Comparing methods with experiment: volume

### C2H7FeO8P (P21/c)
| source | value | notes |
|---|---|---|
| r²SCAN+U+rVV10 | 8.4 Å³/atom | calculated |
| experiment | 8.67 Å³/atom | 130 K, diffraction |

### β′-MoO3
| source | value | notes |
|---|---|---|
| r²SCAN+rVV10 | 12.76 Å³/atom | calculated |
| r²SCAN+U+rVV10 | 12.75 Å³/atom | calculated |
| r²SCAN+U | 13.37 Å³/atom | calculated |
| rVV10 | 13.35 Å³/atom | calculated |
| GGA-PBEsol | 13.63 Å³/atom | calculated |
| LDA | 12.32 Å³/atom | calculated |
| r²SCAN | 13.4 Å³/atom | calculated |
| PET-MAD-S 1.6 (machine-learned potential) | 13.4 Å³/atom | calculated |
| experiment | 13.34 Å³/atom | diffraction |
| experiment | 13.18 Å³/atom | diffraction |

### C7H5N (C2/c)
| source | value | notes |
|---|---|---|
| r²SCAN+rVV10 | 9.92 Å³/atom | calculated |
| experiment | 10.85 Å³/atom | 123 K, diffraction |

### C12H6N2S4 (P21/c)
| source | value | notes |
|---|---|---|
| r²SCAN+rVV10 | 12.42 Å³/atom | calculated |
| experiment | 12.81 Å³/atom | 293 K, diffraction |

### MgSiO3 (Pbcn)
| source | value | notes |
|---|---|---|
| MACE-MPA-0 (machine-learned potential) | 11.17 Å³/atom | calculated |
| r²SCAN0 | 10.57 Å³/atom | calculated |
| LDA | 10.48 Å³/atom | calculated |
| rigid-ion Morse (force field) | 11.03 Å³/atom | calculated |
| HSE | 10.81 Å³/atom | calculated |
| r²SCAN | 10.75 Å³/atom | calculated |
| GGA-PBE | 11.13 Å³/atom | calculated |
| PET-OMAD-S+D3(BJ) (machine-learned potential) | 10.6 Å³/atom | calculated |
| experiment | 11.19 Å³/atom | diffraction |
| experiment | 10.76 Å³/atom | 298 K, diffraction |
| experiment | 10.75 Å³/atom | diffraction |

### α-TeI
| source | value | notes |
|---|---|---|
| PBE+D3(BJ) | 37.53 Å³/atom | calculated |
| r²SCAN+D4 | 39.94 Å³/atom | calculated |
| MACE-MPA-0+D3(BJ) (machine-learned potential) | 37.88 Å³/atom | calculated |
| r²SCAN+rVV10 | 39.02 Å³/atom | calculated |
| experiment | 38.50 Å³/atom | diffraction |
| experiment | 38.41 Å³/atom | diffraction |

### KNa2P3O9 (P-1)
| source | value | notes |
|---|---|---|
| r²SCAN | 13.26 Å³/atom | calculated |
| experiment | 13.45 Å³/atom | diffraction |

### SiP (Cmc21)
| source | value | notes |
|---|---|---|
| HSE | 23.26 Å³/atom | calculated |
| experiment | 20.64 Å³/atom | 293 K, diffraction |